Simulation summary

FeNbSb half-Heusler
functional: rVV10
volume: 18.0 Å³/atom

cubic Laves phase Pt2Gd
functional: hybrid DFT (HSE06)
remark: in its own antiferromagnetic order
magnetic moment: 0.00 μB/atom
lab value: saturation moment per atom 2.26 μB

GaTi2 in P6_3/mmc, hexagonal
functional: revTPSS
magnetic moment: 0.00 μB/atom

B2 RuHf
functional: rev-vdW-DF2
volume: 16.8 Å³/atom
lab value: volume 16.90 Å³/atom (diffraction)

dwornikite (NiSO4·H2O)
functional: PBE+U
computed band gap: 4.03 eV

body-centered orthorhombic BeH2
functional: DFT (r2SCAN)
computed least direct gap: 6.01 eV

Eu in Im-3m, cubic
functional: vdW-DF2
spin moment of Eu: 7.03 μB
lab value: Eu (phase not stated): ordered moment 5.9 μB (for Eu, 4.2 K, neutron diffraction)

fluorite EuF2
functional: HSEsol
electronic permittivity: 2.48
lab value: electronic permittivity 2.42 (fluorite, 80 K)

In2Li2SiS6 in Cc, monoclinic
functional: vdW-DF-cx
formation energy: -0.90 eV/atom

Rb3Ti3O20P5 in Pca2_1, orthorhombic
functional: revPBE
lattice constant a: 18.853 Å
lattice constant b: 6.416 Å
lattice constant c: 15.211 Å
lab value: a = 18.297, b = 6.304, c = 14.794 Å (orthorhombic, single crystal, 296.15 K, single-crystal XRD, on the paper's own axes)

B1 AgCl
functional: DFT (r2SCAN)
longitudinal speed of sound: 3.35 km/s
transverse speed of sound: 1.23 km/s
Debye temperature: 148 K
lab value: longitudinal speed of sound 3.114 km/s (rock salt, 295 K, Hill average of single-crystal elastic constants, ultrasonic pulse), transverse speed of sound 1.206 km/s (rock salt, 300 K, Hill average of single-crystal constants, ultrasonic pulse), Debye temperature 183 K

Sn2BaS5 in Pccn, orthorhombic
functional: DFT (r2SCAN)
volume: 26.0 Å³/atom
lab value: volume 25.21 Å³/atom (293 K, diffraction)